PBE0@PBE run on beta-Si3N4 (P63/m), +3% uniaxial strain along [11-20] finished: calculated smallest direct gap = 6.688 eV [experiment: unstrained Si3N4 (c (cubic), Fd-3m): band gap 4.8 eV]
GW (G0W0 from PBE) run on SrPbZrTiO₆ (Pmm2) finished: calculated smallest direct gap = 4.320 eV
HSEsol run on K₂SnBr₃I₃ (Fmm2) finished: calculated smallest direct gap = 1.197 eV
PBE run on Cd3Mg3S5Te (P3m1), +4.5% shear strain between [0001] and [1-100] finished: calculated smallest direct gap = 0.275 eV
GLLB-SC run on InAl2PAs2 (Imm2), -2.4% biaxial strain in the (010) plane finished: calculated smallest direct gap = 2.467 eV
PBEsol+D3(BJ) run on ilmenite-type lithium metaarsenate, ε_biax = -0.8% in the (0001) plane finished: calculated smallest direct gap = 4.034 eV
PBEsol run on wurtzite ZnSe (P63mc) finished: calculated smallest direct gap = 1.274 eV [experiment: band gap 2.8 eV (wurtzite, 300 K, direct)]
rev-vdW-DF2 run on LiBiO2 (P4mm) finished: calculated smallest direct gap = 1.760 eV
GW (G0W0 from PBE) run on InSbSe₂Te (R3m), ε_biax = +1% in the (0001) plane (remark: doubtful: the step to a band edge, which was taken from another method's bands, may not hold here) finished: calculated smallest direct gap = 0.525 eV
HSE06 run on ordered GaTe₀.₅S₀.₅ (P-6m2) finished: calculated smallest direct gap = 0.680 eV
PBEsol run on LiZnN (F-43m) finished: calculated smallest direct gap = 0.681 eV [experiment: band gap 1.91 eV (at an unstated temperature)]
LDA run on ordered Cs₀.₅Rb₀.₅GeBr₃ (Pm) finished: calculated smallest direct gap = 2.807 eV
BLYP run on MgTiO3 (Pm-3m), at 8 GPa finished: calculated smallest direct gap = 2.422 eV [experiment: MgTiO3 (geikielite, R-3) at ambient pressure: band gap 3.7 eV]
GW (G0W0 from PBEsol) run on Ba₂HfO₄ (I4/mmm) finished: calculated smallest direct gap = 4.985 eV
HSE06@PBE run on GaN (gallium(III) nitride), two-dimensional crystal finished: calculated smallest direct gap = 3.841 eV
HSEsol run on ordered Si₀.₅Ge₂.₅P₄ (Pm) finished: calculated smallest direct gap = 0.407 eV